Calculated properties

At the HSE06@PBE level, ordered Sn0.5Si0.5O2 (C2221) shows a computed VBM–CBM gap of 4.8 eV. At the PET-OMat-S (machine-learned potential) level, Sr2MnCoO6 (strontium manganese cobalt oxide) (P4/mmm) shows a bulk modulus B0 of 122 GPa. According to HSE06@PBE, Mg5ZnO6 (magnesium zinc oxide) (C2/m) (under +1.5% shear between [001] and [010]) has a computed VBM–CBM gap of 5.5 eV. At the DFT-PBEsol level, ordered CdS0.5Se0.5 (P63mc) (cell parameters taken from Hg2SSe) shows a computed Eg^dir of 0.576 eV. At the PET-OMAD-S (machine-learned potential) level, a sheet of ordered InSe0.5S0.5 shows a mean in-plane stiffness (2D Young's modulus) of 48.17 N/m. According to HSE06@PBE, Al2Ga4P3As3 (Cm) (under uniaxial strain of +1% in the [010] direction) has a computed Eg^dir of 1.621 eV. Experimentally, MoSe1.5Te0.5 (alloy, P63/mmc) has an optical gap of 1.42 eV (1 layer, photoluminescence peak). At the DFT (LDA) level, ordered MoSe1.5Te0.5 (P3m1) (under biaxial strain of +1.6% in the (0001) plane, other dimensions fixed) shows a computed VBM–CBM gap of 0.4 eV. According to PET-OMAD-S (machine-learned potential), ordered Hf0.5Ti0.5MoSi4 (Pm) has a heat of formation of -0.5 eV atom⁻¹.